DFT results

Calculations on the neutral point defect Si<sub>i</sub> in beta-N<sub>4</sub>Si<sub>3</sub> (28-atom cell) with r²SCAN yield a computed width of the largest electronic gap close to E<sub>F</sub> of 1.905 eV and a computed ε(lowest unoccupied) − ε(highest occupied) of 1.350 eV. Measurements on undoped N4Si3 (amorphous) find a band gap of 5.0 eV (298 K). Calculations on a neutral Li interstitial in γ-GaSe in R3m (28-atom cell) with vdW-DF-C09 yield a computed width of the largest electronic gap close to E<sub>F</sub> of 0.779 eV and a computed ε(lowest unoccupied) − ε(highest occupied) of 0.000 eV. Experiment gives undoped GaSe (R3m) a band gap of 2.0 eV. With LDA, we obtain for the point defect N<sub>O</sub> in AlC<sub>2</sub>LiO<sub>6</sub> in R-3 (1 in 24) a computed width of the largest electronic gap close to E<sub>F</sub> of 3.103 eV and a computed ε(lowest unoccupied) − ε(highest occupied) of 1.030 eV. Calculations on a neutral Ge vacancy in Mg2GeSiO6 in R3 (40-atom cell) with HSE03 yield a computed width of the largest electronic gap close to E<sub>F</sub> of 3.557 eV, a computed ε(lowest unoccupied) − ε(highest occupied) of 0.000 eV, a net spin magnetic moment per cell of 4 Bohr magnetons and a largest atomic spin magnetic moment of 0.553 Bohr magnetons. With revTPSS, we obtain for hexagonal GaInO<sub>3</sub> in P6<sub>3</sub>/mmc a computed width of the largest electronic gap close to E<sub>F</sub> of 1.475 eV and a computed ε(lowest unoccupied) − ε(highest occupied) of 1.475 eV. In experiments on GaInO3 (β-Ga2O3 type, C2/m), the band gap is 3.3 eV (approximate). Calculations on GeMnO<sub>3</sub> ilmenite with revTPSS yield a computed width of the largest electronic gap close to E<sub>F</sub> of 1.398 eV and a computed ε(lowest unoccupied) − ε(highest occupied) of 1.398 eV. Calculations on the point defect Sb<sub>Se</sub> (next to 3 Cd and 1 Mg) in ordered Mg<sub>0.5</sub>Cd<sub>0.5</sub>Se in P3m1 (1 in 18) with GGA-PBE yield a computed width of the largest electronic gap close to E<sub>F</sub> of 0.732 eV and a computed ε(lowest unoccupied) − ε(highest occupied) of 0.000 eV. Calculations on a two-dimensional (2D) nanosheet of AgBiClP (under +1% of biaxial strain in its plane) with HSE yield a computed width of the largest electronic gap close to E<sub>F</sub> of 0.610 eV and a computed ε(lowest unoccupied) − ε(highest occupied) of 0.610 eV. With AM05, we obtain for a neutral O interstitial in Hf3ZrO8 in I-42m (24-atom cell) a computed width of the largest electronic gap close to E<sub>F</sub> of 4.174 eV and a computed ε(lowest unoccupied) − ε(highest occupied) of 4.174 eV. Calculations on ordered W<sub>0.75</sub>Mo<sub>0.25</sub>S<sub>2</sub> in Pmm2 with GGA-PBEsol yield a computed width of the largest electronic gap close to E<sub>F</sub> of 0.781 eV and a computed ε(lowest unoccupied) − ε(highest occupied) of 0.781 eV. In experiments on W0.75Mo0.25S2 (alloy, P63/mmc), the band gap is 2.27 eV (1 layer, 300 K, scanning tunnelling spectroscopy). With GGA-PBE, we obtain for the point defect C<sub>N</sub> (next to 2 In and 4 Sc) in ordered Sc<sub>0.8</sub>In<sub>0.2</sub>N in C2/m (1 in 15) a computed width of the largest electronic gap close to E<sub>F</sub> of 0.580 eV and a computed ε(lowest unoccupied) − ε(highest occupied) of 0.000 eV. With r2SCAN0, we obtain for Cl substituting for I (5-fold site) in Cs2Nb2I3Br3 in Amm2 (1 in 9) a computed width of the largest electronic gap close to E<sub>F</sub> of 2.424 eV and a computed ε(lowest unoccupied) − ε(highest occupied) of 2.424 eV. Calculations on the neutral point defect Va<sub>O</sub> (4-fold site) in ordered In<sub>0.5</sub>Al<sub>1.5</sub>O<sub>3</sub> in R3 (40-atom cell) with r²SCAN yield a computed width of the largest electronic gap close to E<sub>F</sub> of 3.241 eV and a computed ε(lowest unoccupied) − ε(highest occupied) of 3.241 eV. Calculations on the point defect N<sub>O</sub> in rutile HfO<sub>2</sub> (1 in 16) with HSE (remark: doubtful) yield a computed width of the largest electronic gap close to E<sub>F</sub> of 2.675 eV. Measurements on undoped HfO2 (monoclinic, P21/c) find a band gap of 5.7 eV. With LDA, we obtain for the point defect S<sub>P</sub> in ordered AlAs<sub>0.5</sub>P<sub>0.5</sub> in P-4m2 (25% S) a computed width of the largest electronic gap close to E<sub>F</sub> of 1.050 eV and a computed ε(lowest unoccupied) − ε(highest occupied) of 0.000 eV. Calculations on the point defect Br<sub>Se</sub> in ordered MoSe<sub>0.5</sub>Te<sub>1.5</sub> in P3m1 (1 in 4) with r2SCAN+D3(BJ) yield a computed width of the largest electronic gap close to E<sub>F</sub> of 0.543 eV and a computed ε(lowest unoccupied) − ε(highest occupied) of 0.000 eV. With HSEsol, we obtain for a neutral Nb vacancy in Li2TaNbO6 in R3 (40-atom cell) a computed width of the largest electronic gap close to E<sub>F</sub> of 1.616 eV, a computed ε(lowest unoccupied) − ε(highest occupied) of 0.000 eV, a net spin magnetic moment per cell of 5 Bohr magnetons and a largest atomic spin magnetic moment of 0.932 Bohr magnetons. With PBE+D3(BJ), we obtain for the point defect Cl<sub>Se</sub> in ordered W<sub>0.5</sub>Mo<sub>0.5</sub>S<sub>1.75</sub>Se<sub>0.25</sub> in P3m1 (1 in 4) (remark: doubtful: the moment doesn't fit the electron count, so bands are partly filled on this k-mesh) a computed width of the largest electronic gap close to E<sub>F</sub> of 0.369 eV and a computed ε(lowest unoccupied) − ε(highest occupied) of 0.000 eV. With HSE06@PBE, we obtain for the point defect Se<sub>S</sub> (site 1 of 3) in ordered W<sub>0.5</sub>Mo<sub>0.5</sub>S<sub>1.5</sub>Te<sub>0.5</sub> in P3m1 (1 in 12) a computed width of the largest electronic gap close to E<sub>F</sub> of 0.969 eV and a computed ε(lowest unoccupied) − ε(highest occupied) of 0.969 eV. Calculations on the point defect Sb<sub>S</sub> (site 4 of 4) in 8H-SZn (4.17% Sb) with GGA-PBE (remark: doubtful: the moment doesn't fit the electron count, so bands are partly filled on this k-mesh) yield a computed width of the largest electronic gap close to E<sub>F</sub> of 1.046 eV and a computed ε(lowest unoccupied) − ε(highest occupied) of 0.000 eV. Measurements on undoped SZn (8H, P63mc) find a band gap of 3.83 eV. Calculations on MoSSe in P-3m1 with r²SCAN yield a computed width of the largest electronic gap close to E<sub>F</sub> of 0.656 eV and a computed ε(lowest unoccupied) − ε(highest occupied) of 0.656 eV. Experimentally, MoSSe (Janus 1H monolayer, P3m1) has an optical gap of 1.75 eV (monolayer, 77 K, photoluminescence). Calculations on HfNiSi in I-4m2 (under -0.75% of biaxial strain in the (001) plane (on the ordered crystal's own axes)) with r2SCANh yield a computed width of the largest electronic gap close to E<sub>F</sub> of 1.108 eV and a computed ε(lowest unoccupied) − ε(highest occupied) of 1.108 eV. With GGA-PBE, we obtain for Ba3Zn3P2TeO14 in P321 a computed width of the largest electronic gap close to E<sub>F</sub> of 2.874 eV and a computed ε(lowest unoccupied) − ε(highest occupied) of 2.874 eV. Calculations on ordered Sn<sub>0.75</sub>Si<sub>0.25</sub>O<sub>2</sub> in Cmmm with GGA-PBE yield a computed width of the largest electronic gap close to E<sub>F</sub> of 0.959 eV and a computed ε(lowest unoccupied) − ε(highest occupied) of 0.959 eV.